Computed values

In experiments on TiIr3 (Pm-3m), the volume is 14.21 Å³/atom (diffraction). Calculations on Cu3Au-type TiIr3 with vdW-DF3-opt1 yield an average volume per atom of 14.2 Å³ per atom.

With rVV10, we obtain for Mg5CdS6 (space group Cm) (remark: doubtful: it includes the strain energy of another functional's geometry) a ΔH_mix relative to CdS (F-43m) and MgS (F-43m) of 0.197 meV/atom.

With PET-OMat-S (machine-learned potential), we obtain for HfTi2SiC4 (space group P3m1) a C44 of 45.02 GPa, a ν (Hill average) of 0.362, a speed of sound (longitudinal, polycrystalline) of 6.338 km s⁻¹, a v_t (polycrystal) of 2.950 km s⁻¹ and a θ_D^el of 418.5 K.

With evGW0@PBEsol, we obtain for KLi2F3 (space group Immm) a calculated minimum direct band gap of 11.74 eV.

With r2SCAN, we obtain for ScZrV2P2 (space group I4mm) (remark: without LO-TO splitting) a maximum zone-center phonon frequency (no LO-TO splitting) of 374 cm-1.

Calculations on Ta7Mo (space group P4/mmm) with PBEsol yield a bulk modulus of 216 GPa.

With r2SCAN, we obtain for CdZn4S4Te (space group R3m) a reciprocal of the direction-averaged inverse hole effective mass of 0.320 m_e.

Calculations on V4PdSi5 (space group P4/mmm) with HSE06 yield a ΔE_f of -0.25 eV/atom.

With PBEsol, we obtain for Sr2Ru4Si2AsP (space group Amm2) (-2% uniaxial strain parallel to [010]) a calculated bandgap energy of 0.00 eV.

With PET-OMat-S (machine-learned potential), we obtain for GaAlB2AsP3 (space group Pm) a ΔE_f of -0.17 eV/atom.

Calculations on Ti2MoRu (space group P4/mmm) with PBEsol yield a ΔE_f of -0.42 eV/atom.

Calculations on Cd2Si2AsP3 (space group C2) with r2SCAN yield a CBM effective mass of 0.34 m_e.